At the DFT-LDA level, 1T-PdSe2 shows an average volume per atom of 19 Å³ per atom. As measured, PdSe2 (Pbca) has a volume of 21.20 Å³/atom (diffraction).

At the r2SCAN meta-GGA level, chalcopyrite CdSnSb2 ((100) biaxial strain, ε = -2.4%) shows a length of lattice vector c of 12.66 Å, a D_calc of 5.761 g/cm^3, a mean distance to the closest neighbouring atom of 2.810 Å, a smallest first-neighbour distance of cadmium of 2.809 Å, a longest Cd bond length in the first coordination shell of 2.809 Å and an out-of-plane strain normal to (100) of 2.648 %.

According to DFT (PBEsol), V2Ru in P-3m1, #164 (with the lattice vectors of Ta2Ru) has an ab-plane electron-phonon resistivity at 300 K of 44.76 micro-ohm cm, a phonon-limited resistivity along the c axis at 300 K of 36.25 micro-ohm cm, an e-ph coupling constant of 0.553 and an electron mean free path at 300 K of 4.243 nm.

According to HSE06 hybrid DFT, Sc2InAlN4 in P4mm, #99 ((001) biaxial strain, ε = +1.5%) has an out-of-plane strain normal to (001) of -1.119 %.

According to Stillinger-Weber (force field), Hg2Cd4SeTe5 in P3m1, #156 has an average volume per atom of 33 Å³ per atom.

At the HLE17 level, AgCuSc2Se4 in I-42m, #121 ([001] axis strained uniaxially by +1.5%) shows a theoretical Eg^dir of 1.777 eV.

According to HSE06 hybrid DFT, Ba2SrMgS4 in Cmmm, #65 has a theoretical Eg^dir of 3.124 eV.

At the DFT (PBEsol) level, HfVC in Pmn21 shows a bulk modulus K of 193 GPa.

At the rVV10 level, PtAlF6 in C2/m, #12 (with the lattice vectors of PtInF6) shows a lowest zone-centre optic mode frequency (negative when imaginary) of 90.11 cm-1.

According to r2SCAN meta-GGA, Y4NS3 in Cmmm has an a-axis lattice constant of 7.724 Å, a b of 10.79 Å, a length of lattice vector c of 3.758 Å, a D_calc of 4.940 g/cm^3 and a mean distance to the closest neighbouring atom of 2.590 Å.

According to r2SCAN+rVV10, ZrGe2S2Se4 in C2, #5 (with the lattice vectors of ZrHf2S2Se4) (remark: without LO-TO splitting) has a highest optical phonon frequency at Γ of 328 cm-1.

According to r2SCAN meta-GGA, AgTl2TaO4 in Cm, #8 has an average volume per atom of 19 Å³ per atom.

According to PET-OMat-S (machine-learned potential), Ca3S2Te in P-3m1, #164 ((0001) biaxial strain, ε = -0.75%) has an E(ε) − E(0) of 0.860 meV/atom and a mean in-plane stress σ∥ (positive = tensile) of -0.708 GPa.

According to DFT-LDA, ordered Fe3Sn0.5Si0.5 in P4/mmm, #123 has a net magnetization of 1.3 μB/atom.

At the GLLB-SC level, perovskite KMgF3 in Pm-3m (+3.38% shear strain between [001] and [110]) shows a theoretical energy band gap of 13.1 eV.

At the optB88-vdW level, LaCo4Al3 in R-3m, #166 shows an average volume per atom of 15 Å³ per atom.

According to r2SCAN meta-GGA, AlB2-type ScB2 has a c-axis resistivity–mean free path product of 11.97 10⁻¹⁶ Ω m².

According to PET-MAD-S 1.6 (machine-learned potential), Ti2MoC2Si in P-6m2 has a formation energy per atom of -0.7 eV atom⁻¹.

At the r2SCAN+D3(BJ) level, Sc2SiGeTe6 in R3 shows an average volume per atom of 31 Å³ per atom.

At the r2SCAN meta-GGA level, HfS in P63/mmc, #194 (with the lattice vectors of TiS) shows an electron-phonon resistivity at 300 K of 27 micro-ohm cm.

At the PBEsol0+SOC level, AgPb2Br5 in C2/c, #15 (at a pressure of 2 GPa) shows a theoretical energy band gap of 3.0 eV.

According to r2SCAN meta-GGA, InGa3AsSb3 in P3m1, #156 has a formation energy per atom of -0.2 eV atom⁻¹.

At the HISS level, Pd4PtAg4 in I4/mmm, #139 shows an average volume per atom of 16 Å³ per atom.

At the HSE06 hybrid DFT level, Mn2InGa in P4/mmm (on the lattice of Ti2InGa) shows an electronic density of states near the Fermi level (within about 0.2 eV) of 0.339 states/eV per atom, a spin polarization ratio near the Fermi energy of -17.87 % and a highest spin magnetic moment among all atomic sites of 4.290 μ_B.

At the r2SCAN meta-GGA level, VTa3Nb2C3 in P3m1 shows an electron-phonon resistivity at 300 K of 24 micro-ohm cm.

According to HSE06 hybrid DFT, BaAg2TiF8 in P2/m, #10 (under biaxial strain of +1.5% in the (100) plane, other dimensions fixed) has a theoretical Eg^dir of 3.955 eV.

At the r2SCAN meta-GGA level, Mo6AlGe in Pm-3, #200 shows a polycrystalline shear wave velocity of 3.770 km s⁻¹ and a θD from the mean sound velocity of 505.4 K.

At the HSE06+BSE level, GaPS2Se2 in C2 shows a lowest direct exciton binding energy of 0.348 eV and a n(589 nm) with excitonic effects of 2.727.

According to r2SCAN0, In3BP3Sb in Amm2, #38 has an average volume per atom of 23 Å³ per atom.

According to MACE-MPA-0 (machine-learned potential), Ni2AlSi2 in P-3m1 has a lowest zone-centre optic mode frequency (negative when imaginary) of 130.2 cm-1.

According to DFT (PBEsol), Ag2CdGeSe2S2 in P1 has an effective mass of electrons of 0.07 mₑ.

According to PET-OMat-S+D3(BJ) (machine-learned potential), YAgSe2 in P2/m, #10 has a formation energy per atom of -1.2 eV atom⁻¹.